DFT results

## LuCuThS4 (space group P4122), (110) surface
DFT (r2SCAN) results
surface formation energy: 0.5 J m⁻²

## ZrNbC₂ (space group P6₃/mmc)
DFT (r2SCAN) results
formation energy per atom: -0.8 eV/atom

## TaVO5 (space group P4/n), (001) surface
PET-MAD results
adsorption energy of intact H₂O from a machine-learned potential, with geometries optimized by the same potential: -0.78 eV

## TlPrS₂ (space group R-3m)
r2SCAN+rVV10 results
calculated density: 6.05 g/cm3
E_compound − E_competing phases: -5 meV atom⁻¹

## Hf₂Bi₂N (space group P-3m1)
DFT (r2SCAN) results
calculated density: 11.95 g/cm3
E_compound − E_competing phases: 50 meV atom⁻¹
atomisation energy per atom: 5.24 eV/atom
Fermi-level density of states: 0.40 per eV per atom

## CaCo₂O₄(111) surface (space group P2/m), nonmagnetic calculation
r2SCAN+rVV10 results
ionization potential: 3.8 eV

## In₂VO₄(PO₄) (space group Amm2)
evGW0 from r2SCAN results
lowest direct quasiparticle bandgap at the evGW₀ level: 5.86 eV

## K₃ReO₅ (space group P3₁21)
hybrid DFT (HSE06) results
calculated electronic band gap: 4.4 eV

## MgAl₂Ge₂N₄ (space group P-3m1), neutral Ge-site vacancy, Ge-rich conditions
DFT (r2SCAN) results
formation enthalpy: 2.5 eV

## Ac₂PtN₃(112) surface (space group Immm), alt. termination
r2SCAN+rVV10 results
surface formation energy: 1.4 J m⁻²

## Li₂Cr₂O₇ (space group Fdd2)
r2SCAN+rVV10 results
atomic volume: 12 A^3/atom

## ordered Ge₀.₆₈₇₅Si₀.₃₁₂₅O₂ (space group Cmmm)
DFT (r2SCAN) results
K0: 270 GPa

## orthorhombic NiSe₂
DFT (r2SCAN) results
atomic volume: 19 A^3/atom
experimental value: NiSe2 (Pa-3): volume 17.67 Å³/atom (diffraction)

## Zr₅Os₄ (space group I-43m)
DFT (r2SCAN) results
formation energy per atom: -0.5 eV/atom

## InGaTe2 (space group R3m)
r2SCAN+rVV10 results
formation energy per atom: -0.4 eV/atom

## BaCaH4 (space group P4/nmm)
HSEsol results
calculated minimum vertical gap between the valence and conduction bands: 2.76 eV
calculated density: 3.28 g/cm3
E_compound − E_competing phases: 28 meV atom⁻¹